First-principles data

Q: What does PBE give for a gallium-for-germanium substitution in orthorhombic SnGeSiN$_{4}$ (Imma, No. 74) (1 in 4) (remark: doubtful: the moment doesn't fit the electron count, so bands are partly filled on this k-mesh)?
A: The net spin magnetic moment per cell is 0.701 μB and the largest local magnetic moment (spin contribution) is 0.073 μB.

Task: estimate the PBE result for neutral interstitial chlorine in cubic ordered AgBr$_{0.75}$Cl$_{0.25}$ (Pm$\bar{3}$m, No. 221) (32-atom cell).
Answer: largest displacement magnitude among host-lattice atoms 0.962 Å

Q: What does r²SCAN give for a (111)-oriented film of PtFe$_{3}$ (about 8 Å thick, with Ni for the outermost Pt)?
A: The D(E) averaged from about 0.2 eV below to about 0.2 eV above E$_{F}$ is 1.088 states/eV per atom, the DOS spin polarization near E$_{F}$ is -67.58 % and the largest local magnetic moment (spin contribution) is 3.135 μB.

Q: What does PET-MAD-S 1.6 (machine-learned potential) give for AgHF2 (R-3m)?
A: The atomic volume is 13.8 Å^3/atom.

Task: estimate the PBE result for ferroelectric LiTaO3 (R3c).
Answer: atomic volume 10.8 Å^3/atom
As measured, it has a volume of 10.57 Å³/atom (293 K, diffraction).

Q: What does PBEsol give for a neutral O vacancy in bixbyite In2O3 (Ia-3) (40-atom cell, In-rich)?
A: The formation energy E$_{f}$ is 1.01 eV.

Task: estimate the LAK result for the neutral tellurium vacancy in trigonal Hf$_{3}$S$_{2}$Se$_{3}$Te (P3m1, No. 156) (36-atom cell, from the pure elements) (remark: doubtful: it includes the strain energy of another functional's geometry).
Answer: formation energy E$_{f}$ 2.25 eV

Task: estimate the PBEsol result for neutral antisite platinum on the zinc sublattice in orthorhombic Pt$_{2}$AgZn (Pmmm, No. 47) (under +1% of biaxial strain in the (100) plane ({100} on the underlying tetragonal axes), 32-atom cell).
Answer: D(E) averaged from about 0.4 eV below to about 0.4 eV above E$_{F}$ 0.450 states/eV per atom

Q: What does HSE06@PBE give for a freestanding sheet of 1T-hafnium(IV) sulfide (P$\bar{3}$m1, No. 164) (3 layers)?
A: The theoretical lowest direct band-gap energy E$_{dir}$ is 2.942 eV.

Task: estimate the PBEsol result for a (10$\bar{1}$0)-oriented film of cadmium(II) telluride (about 12 Å thick, with Se for the outermost Te).
Answer: theoretical lowest direct band-gap energy E$_{dir}$ 1.136 eV

Q: What does PBE give for the neutral cadmium vacancy in orthorhombic cadmium monoxide (Imm2, No. 44) (under -1% of biaxial strain in the (110) plane, 32-atom cell, O-rich) (remark: doubtful: it includes the strain energy of another functional's geometry)?
A: The formation energy E$_{f}$ is 3.13 eV.

Q: What does PBE give for the (11-20) surface of Mg3ZnO4 (R-3m) (7.6 Å film)?
A: The electron affinity χ is 3.35 eV.

Q: What does PBE+D3(BJ) give for a freestanding sheet of monoclinic Bi$_{2}$Sb$_{2}$Se$_{3}$Te$_{3}$ (Cm, No. 8) (2 layers)?
A: The theoretical lowest direct band-gap energy E$_{dir}$ is 0.404 eV.

Q: What does PBEsol give for anti-CdI2-type dititanium monoxide?
A: The enthalpy of formation is -1.93 eV per atom.

Q: What does PET-OMat-S+D3(BJ) (machine-learned potential) give for CuAu-ordered AlGaAs2 (P-4m2)?
A: The bulk modulus B$_{0}$ is 70 GPa.

Task: estimate the r²SCAN result for the neutral strontium vacancy in tetragonal strontium pernitride (I4/mmm, No. 139) (24-atom cell, N-rich).
Answer: formation energy E$_{f}$ 1.02 eV

Task: estimate the PBE result for the neutral germanium vacancy in orthorhombic TiGeO$_{4}$ (Cmmm, No. 65) (24-atom cell).
Answer: mean outward NN displacement Δr around the defect 0.209 Å and largest displacement magnitude among host-lattice atoms 0.499 Å

Task: estimate the r²SCAN result for monoclinic Si$_{6}$CSnGe$_{4}$ (Cm, No. 8) (remark: doubtful: it includes the strain energy of another functional's geometry).
Answer: enthalpy of formation 0.22 eV per atom

Task: estimate the PBE result for the (10-10) surface of Sc2GaN3 (P-3m1) (8.1 Å film) (remark: doubtful: it includes the strain energy of another functional's geometry).
Answer: γ$_{surf}$ 2.67 J m-2

Q: What does rSCAN give for the neutral gallium vacancy (4-fold site) in rhombohedral Ga$_{2}$CS (R3m, No. 160) (28-atom cell) (remark: doubtful: the moment doesn't fit the electron count, so bands are partly filled on this k-mesh)?
A: The net spin magnetic moment per cell is 1.222 μB and the largest local magnetic moment (spin contribution) is 0.470 μB.

Q: What does PET-OMat-S (machine-learned potential) give for an iridium-for-cobalt substitution in skutterudite cobalt triphosphide (1 in 8)?
A: The substitution energy is -0.30 eV.

Task: estimate the LDA result for orthorhombic Hf$_{2}$TaNb$_{2}$N$_{5}$ (Imm2, No. 44).
Answer: D(E) averaged from about 0.4 eV below to about 0.4 eV above E$_{F}$ 0.362 states/eV per atom

Q: What does LDA give for neutral antisite platinum on the yttrium sublattice in MgCu2-type Pt$_{2}$Y (24-atom cell, Y-rich)?
A: The formation energy E$_{f}$ is 3.46 eV.

Q: What does PBE give for the (11-20) surface of HfWC (P3m1) (6.2 Å film)?
A: The D(E) averaged from about 0.2 eV below to about 0.2 eV above E$_{F}$ is 0.633 states/eV per atom.